According to PBEsol, LiSe2Sm (R-3m, No. 166) (remark: 4f moments left out) has a net magnetic moment μ of 0.00 μB/atom.
At the r2SCAN level, GaMnMoOs (I-4m2, No. 119) shows a ρ of 11.88 g/cc, an atomisation energy per atom of 5.00 eV atom⁻¹ and a DOS at E_F of 0.64 per eV per atom.
At the r2SCAN level, LiBH4 (Ama2) shows a cell volume per atom of 8.3 Å³/atom.
According to HSE06+D3, CdGaInTe4 (I-4, No. 82) has a theoretical energy band gap of 1.89 eV.
Experimentally, LuGaO3 (phase not stated) has a density of 8.8 g/cm³. According to PBE, perovskite LuGaO3 (Pnma) has a ρ of 8.78 g/cc, an energy above the lowest-energy combination of other phases of 55 meV per atom and an atomisation energy per atom of 5.87 eV atom⁻¹.
According to HSE06, Li2MnSeTe (R3m, No. 160) has a theoretical energy band gap of 2.79 eV.
At the PBEsol level, N5Ta4Ti (P63/mmc, No. 194) (compare: mixture) shows a V_PBEsol of 10.33 Å³/atom, an E_form at the PBEsol level of -1.434 eV atom⁻¹ and a largest magnetic moment on any atom in GGA-PBEsol of 0.00 μ_B.
At the r2SCAN+D4 level, As2F12Hg3 (C2/m, No. 12) shows a ρ of 5.87 g/cc and an energy above the lowest-energy combination of other phases of 8 meV per atom.
According to r2SCAN+U, Ni10O16Si3 (R-3m, No. 166) has a shear modulus of 107 GPa and a Young's modulus E of 275 GPa.
According to r2SCAN, RbOsO3 (P-6m2) has a ΔH_f of -1.41 eV atom⁻¹.
According to r2SCAN, HfNi3Au2 (Pmn21) has a ΔH_f of -0.36 eV atom⁻¹.
At the r2SCAN+U level, B2Mn2NiO6 (P21212, No. 18) shows a ΔH_f of -2.19 eV atom⁻¹.
At the r2SCAN level, BHMg2Ni6 (P4/mmm, No. 123) shows a ρ of 6.58 g/cc, an atomisation energy per atom of 4.19 eV atom⁻¹ and a DOS at E_F of 0.103 per eV per atom.
At the PBE level, Li2SiF6 (P42/mnm) shows a cell volume per atom of 10.1 Å³/atom.
According to HSE06, ordered Cs0.5Rb0.5Br (P4/mmm, No. 123) has a theoretical minimum direct band gap of 5.66 eV.
Measurements on GdCrO3 (Pnma) find a volume of 11.13 Å³/atom (diffraction). At the r2SCAN+U level, perovskite gadolinium chromite shows a cell volume per atom of 11.2 Å³/atom.